formula	space group	case	method	remark	electron affinity [eV]	experiment
α-cristobalite SiO2	-	(001) surface, 5.3 Å film	SCAN	-	4.65	SiO2 (amorphous): electron affinity 0.9 eV (298 K)
M'-YTaO4	#13	(010) surface, 16.3 Å film	GGA-PBEsol	-	3.52	-
PbC2O4	#2	2D form, 2 layers	rev-vdW-DF2	-	3.03	-
wurtzite ZnO	P63mc	(10-10) surface, 11.4 Å film	HSE06@PBE	-	4.84	electron affinity 4.6 eV (single crystal, (10-10) face, sputtered and annealed, extrapolated to time zero after annealing, ARUPS)
α-SnSe	#62	2D form, 1 layer	HSE06@PBE	-	3.14	SnSe (orthorhombic (GeS-type, Pnma)): electron affinity 4.03 eV ((100) face, photoemission plus optical absorption)
SnO2	#137	(100) surface, 14.4 Å film	GGA-PBE	-	6.27	SnO2 (P42/mnm): electron affinity 4.8 eV
Sb2Se3	#62	2D form, 1 layer	HSE06@PBE	-	4.12	Sb2Se3 (Pnma): electron affinity 4.15 eV
Rb2ClBr	P4/mmm	(110) surface, 14.5 Å film	GGA-PBEsol	-	1.37	-
AlGaN2	#156	(11-20) surface, 7.9 Å film	HSE06@PBE	-	3.28	-
BaSrO2	#123	(110) surface, 5.4 Å film	GGA-PBEsol	-	1.14	-
SbAsP2	#1	2D form, 2 layers	PBE+D3	doubtful	3.67	-
Si	-	(110) surface, 3.8 Å film, hydrogen-capped	SCAN	-	2.88	-